Computed values

layered LCO, +1.5% uniaxial deformation along [0001], cell otherwise fixed
functional: vdW-DF-cx
calculated band-gap energy: 0.88 eV

2H-tungsten diselenide (P6₃/mmc), biaxially strained by -0.5% in the (0001) plane
functional: GW (G0W0 from LDA)
remark: doubtful
calculated band-gap energy: 1.03 eV
experiment: unstrained WSe2 (P63/mmc): band gap = 1.2 eV (indirect)

nickel(II) bromide (NiBr₂) (P-3m1)
functional: DFT (LDA)
calculated band-gap energy: 0.17 eV
experiment: NiBr2 (phase not stated): band gap = 3.5 eV (charge-transfer gap)

BiGaMo₆ (Pm-3)
functional: rev-vdW-DF2
calculated band-gap energy: 0.00 eV

ZnIn2Te4 (I-4), -1% biaxial strain in the (001) plane
functional: revPBE+D3(BJ)
calculated band-gap energy: 1.05 eV
experiment: unstrained ZnIn2Te4 (I-4): band gap = 1.4 eV (roughly, a direct gap, at an unstated temperature, by optical absorption)

cubic BaZrO3 (Pm-3m), +2% biaxial strain in the (111) plane
functional: GW (G0W0 from PBEsol)
calculated band-gap energy: 4.40 eV
experiment: unstrained BaZrO3 (cubic perovskite, Pm-3m): band gap = 5.3 eV

Pb2CaMoO6 (Fm-3m)
functional: HSE06@PBE
calculated band-gap energy: 3.47 eV

SnSSe (P3m1)
functional: PBE+D3(BJ)
calculated band-gap energy: 0.40 eV
experiment: SnSSe (alloy, P-3m1): band gap = 1.59 eV (nanostructure, diffuse reflectance)

TlBaSiH (P3m1)
functional: GW (G0W0 from PBE)
calculated band-gap energy: 0.29 eV

ordered InP₀.₅As₀.₅ (P-4m2), under 4 GPa
functional: HSEsol
calculated band-gap energy: 0.93 eV

2H-Si₀.₅Ge₀.₅
functional: GW (G0W0 from PBE)
calculated band-gap energy: 0.91 eV
experiment: Si0.5Ge0.5 (alloy, amorphous): optical gap = 1.45 eV (film, hydrogenated a-Si,Ge:H, about 50 at.% Ge, glow discharge, Tauc plot)

WTiNb₂S₈ (Cm)
functional: DFT (r2SCAN)
calculated band-gap energy: 0.00 eV

strontium manganite (SrMnO₃) (P6₃/mmc), spin-paired calculation
functional: PBE+U
calculated band-gap energy: 0.00 eV
experiment: SrMnO3 (4H hexagonal perovskite, P63/mmc): band gap = 2.5 eV (film, UV-Vis transmission)

W3MoSe5Te3 (Pm)
functional: DFT (LDA)
calculated band-gap energy: 0.68 eV

ordered SnHf₀.₅Zr₀.₅O₃ (Fm-3m), lattice fixed to that of Sn₂HfTiO₆
functional: DFT-PBEsol
calculated band-gap energy: 1.62 eV

YGe3 (Cmcm), -2% biaxial strain in the (001) plane
functional: DFT-PBEsol
calculated band-gap energy: 0.00 eV

germanium disulfide (GeS₂) (Ibam), biaxially strained by +1.2% in the (001) plane
functional: HSE06+D3(BJ)
calculated band-gap energy: 3.14 eV
experiment: unstrained GeS2 (amorphous, glass): optical gap = 3.2 eV (approximate)

ordered Mo₀.₅W₀.₅N (Imm2)
functional: DFT-PBEsol
calculated band-gap energy: 0.00 eV

B2 rubidium bromide
functional: PBE0
calculated band-gap energy: 6.00 eV
experiment: RbBr (rocksalt, Fm-3m): band gap = 7.4 eV

Co₃Cu₅ (P-6m2)
functional: DFT-PBEsol
calculated band-gap energy: 0.00 eV

In₂AuPtGe₂ (R-3m), +1.6% uniaxial deformation along [11-20], cell otherwise fixed
functional: DFT-PBE
calculated band-gap energy: 0.00 eV

zinc fluoride (ZnF₂) (Fm-3m), under 2.5 GPa
functional: hybrid DFT (HSE06)
calculated band-gap energy: 5.95 eV
experiment: ZnF2 (P42/mnm) at ambient pressure: band gap = 7.0 eV

In2GaAlN4 (Pm), +1.8% shear strain between [001] and [010]
functional: DFT-PBE
calculated band-gap energy: 0.79 eV

InGa2AlO6 (R3), +1% biaxial strain in the (0001) plane
functional: GW (G0W0 from PBE)
calculated band-gap energy: 3.78 eV